Computed values

1. AgInGeTe4 [I-4, no. 82]: DFT-r2SCAN (remark: doubtful) average electron effective mass 0.71 m_0
2. hexagonal Ta2N [P-31m, no. 162]: DFT-r2SCAN (remark: without LO-TO splitting) maximum zone-center phonon frequency (no LO-TO splitting) 617 cm^-1
3. ZrRhPtAu [Pmmm, no. 47]: PBEsol+DMFT calculated band gap 0.0 eV
4. NaRhTe2 [R-3m, no. 166]: DFT (LDA) (remark: doubtful: the gap is so narrow that the bands may be inverted) average electron effective mass 0.37 m_0
5. Ca2SnS3 [P-3m1, no. 164]: DFT-r2SCAN average electron effective mass 0.36 m_0
6. In6BiSb2Te2Se [C2/m]: PET-MAD-S 1.6 (machine-learned potential) E_form -0.3 eV per atom
7. B5N2P2As [I-4m2, no. 119], at 2.5 GPa: DFT-r2SCAN lowest zone-centre optic mode frequency (negative when imaginary) 171.4 cm^-1
8. HfZrSi2As2 [P4mm]: optB88-vdW calculated band gap 0.0 eV
9. Ti3TaN [Pm-3m]: vdW-DF-cx bulk modulus 191 GPa
10. CdZn3W4O16 [P2, no. 3], on the lattice of MgZn3W4O16: DFT-r2SCAN calculated smallest valence-to-conduction band gap at the same k-point 3.372 eV
11. CrAlF6 [R-3]: DFT-PBEsol average electron effective mass 3.31 m_0
12. InGaS3 [P6_3/mmc, no. 194]: HISS calculated band gap 1.4 eV [experiment: InGaS3 (P61): band gap 2.73 eV (imaging spectroscopic ellipsometry)]
13. BeTe [F-43m, no. 216], -0.75% uniaxial strain along [110]: GFN1-xTB (tight binding) E_strain 0.559 meV/atom, uniaxial stress (tension positive) -1.143 GPa
14. chalcopyrite ZnSiP2 [I-42d]: vdW-DF mean atomic volume 21 Å^3/atom
15. In2GaBSb2As2 [Pmm2, no. 25], on the lattice of In2GaBSb2P2: DFT-HSE06 near-Fermi-level density of states (DOS, window half-width ≈ 0.2 eV) 0.036 states/eV per atom
16. alpha-oxygen (O), at 1.5 GPa: HSE06+D3(BJ) calculated band gap 4.3 eV
17. H6S2IBr [R3m, no. 160]: rVV10 mean atomic volume 17 Å^3/atom
18. InAlPSb [R3m, no. 160]: DFT (LDA) mean atomic volume 26 Å^3/atom
19. LiSbTe2 [P4mm, no. 99]: DFT-HSE06 (remark: doubtful: the gap is so narrow that the bands may be crossed or inverted) calculated band gap 0.1 eV
20. MgAu5 [P-62m, no. 189]: vdW-DF3-opt1 mean atomic volume 17 Å^3/atom
21. Ca2AlGaNb2O10 [C2, no. 5]: r2SCAN+D3(BJ) calculated band gap 3.6 eV
22. Ta5Mo2 [R-3m, no. 166]: DFT-HSE06 near-Fermi-level density of states (DOS, window half-width ≈ 0.2 eV) 0.711 states/eV per atom
23. ScTe [P63/mmc]: DFT-HSE06 (remark: without LO-TO splitting) maximum zone-center phonon frequency (no LO-TO splitting) 225 cm^-1
24. CClN [Pmmn]: HSE06+D3 a-axis lattice constant 3.988 Å, lattice parameter b 5.703 Å, unit-cell edge length c 5.675 Å, volumetric mass density 1.582 g/cm^3, average distance from each atom to its closest neighbor 1.306 Å, minimum first-shell distance around C 1.157 Å [experiment: a = 3.977, b = 5.684, c = 5.74 Å (diffraction, on the paper's own axes)]